DFT results

MoS2Se2Ta (#187) was studied in MACE-MPA-0 (machine-learned potential) (remark: doubtful: it includes the strain energy of another functional's geometry), where its formation energy equals -0.78 eV per atom. BeSeO4 (I-4) was studied in GGA-PBEsol, where its lowest optical phonon at the zone centre (negative if imaginary) equals 167.2 cm⁻¹, its mean electronic relative permittivity equals 2.826, its long-wavelength refractive index (mean over directions) equals 1.681 and its birefringence (extraordinary less ordinary index) equals 0.030. As measured, BeSeO4 (phase not stated) has a refractive index of 1.542 (at 589 nm, only one index listed). CdO3Sn (#12) was studied in MACE-MPA-0+D3(BJ) (machine-learned potential), where its bulk modulus equals 91 GPa. Experiment gives CdO3Sn (phase not stated) a bulk modulus of 185 GPa. V2NbN3 (P-3m1) was studied in r²SCAN (remark: doubtful: it includes the strain energy of another functional's geometry), where its formation energy equals -1.14 eV per atom. AlInSb2 (#115) (+1.5% shear strain between [001] and [110]) was studied in LDA, where its lowest optical phonon at the zone centre (negative if imaginary) equals 47.49 cm⁻¹. Within GGA-PBE, AsHf9Mn4 (#194) is found to have a largest spin moment on one atom of 1.200 μB. Within r²SCAN, As5In8P3 (#6) is found to have an electron effective mass of 0.03 electron masses. Within GGA-PBE, AuI (#186) is found to have a volume of 34.8 Å³ per atom. Experimentally, AuI (P42/ncm) has a volume of 32.48 Å³/atom (diffraction). RuSeTe (#31) was studied in MACE-MPA-0 (machine-learned potential), where its bulk modulus equals 136 GPa. Pb7S5Te2 (#12) (+0.75% uniaxial strain along [010]) was studied in GGA-PBEsol, where its energy relative to the unstrained cell equals 0.288 meV/atom and its uniaxial stress, positive in tension equals 0.439 GPa. Within GGA-PBEsol, fluorite O2Ti (#225) (remark: without LO-TO splitting) is found to have a highest zone-center phonon of 578 cm⁻¹. In experiments on O2Ti (rutile, P42/mnm), the highest zone-centre phonon is 826 cm⁻¹ (B2g, highest Raman-active mode). Sr2HfSnO6 (C2/m) (at 8 GPa) was studied in GGA-PBE (remark: doubtful), where its hole mass (harmonic mean over directions) equals 2.104 m_e.